Simulation summary

Compound, Space group, System, expt., Method, Remark, Result
monoclinic Pt2CoNi intermetallic, No. 12, -, -, PBEsol, -, formation energy from the elements 0.0 eV atom⁻¹
BaMn2Bi2, I4/mmm, at 1.5 GPa, "BaMn2Bi2 (I4/mmm): ordered moment = 3.83 μB (for Mn, at 4 K, by neutron diffraction, on a single crystal)", HISS, -, computed lowest direct band-gap energy E_dir 0.945 eV; maximum site-projected spin moment 4.666 μB
rhombohedral Hg2Zn3Se4Te, No. 160, pressure: 4 GPa, -, r2SCAN, -, cell volume per atom 25 A^3/atom
NiWO4, P2/c, "+1.5% biaxial strain in the (010) plane, other dimensions held", "unstrained NiWO4 (wolframite, P2/c): band gap = 2.97 eV", SCAN+rVV10, not the ground state, computed band gap 2.0 eV
rhombohedral gallium aluminum arsenide (GaAl6As7), No. 160, -, -, PBEsol, -, lowest zone-center optical phonon frequency (negative if imaginary) 37.38 cm⁻¹
tetragonal Zr4WCr intermetallic, No. 123, same cell size and shape as Ta4WCr, -, LAK, -, average DOS within approximately ±0.2 eV of the Fermi level 1.054 states/eV per atom; spin polarization near EF -8.30 %; maximum site-projected spin moment 1.972 μB
tetragonal MnNi2Al3 intermetallic, No. 123, -, -, AM05, -, magnetization M 0.3 Bohr magnetons per atom
monoclinic NaAgLi2ZrO4, No. 8, -, -, RPA@r²SCAN, doubtful: the cell and its end members may not have kept one structure, "E_mix (ref. Na2Li2ZrO4 and Ag2Li2ZrO4, both C2/m) 0.198 meV atom⁻¹"
trigonal indium tin oxide (InSnO3), No. 162, -, -, r²SCAN+D3(BJ), -, mass density 5.505 g/cm^3; ⟨dNN⟩ 2.014 angstrom; lattice parameter along the a axis 5.466 angstrom; unit-cell edge length c 6.564 angstrom; mean distance d_avg of the 3 nearest atoms from the O site 2.098 angstrom
trigonal HgMn3SeTe3, No. 156, -, -, r2SCAN, not the ground state, magnetization M 1.9 Bohr magnetons per atom
tetragonal titanium orthosilicate, No. 88, -, -, PBEsol, -, cell volume per atom 9 A^3/atom
rhombohedral YNiAuZn intermetallic, No. 160, +0.75% (0001) biaxial strain, -, HSE06, -, cell volume per atom 19 A^3/atom
rhombohedral Cd3Zn2S4Se, No. 160, -, -, DD-RSH-CAM+SOC, -, computed lowest direct band-gap energy E_dir 2.054 eV
rhombohedral calcium yttrium titanium oxide (CaY2TiO6), No. 146, same cell size and shape as CaIn2TiO6, -, r2SCAN, -, ⟨dNN⟩ 2.027 angstrom; mean distance d_avg of the 6 nearest atoms from the Y site 2.253 angstrom
gamma-TiAl, P4/mmm, +2.4% shear strain between [001] and [110], -, EAM (force field), -, E_strain 2.775 meV atom⁻¹; τ_shear 2.215 GPa
tetragonal Ta2Pt3 intermetallic, No. 139, -, -, PBEsol, -, cell volume per atom 16 A^3/atom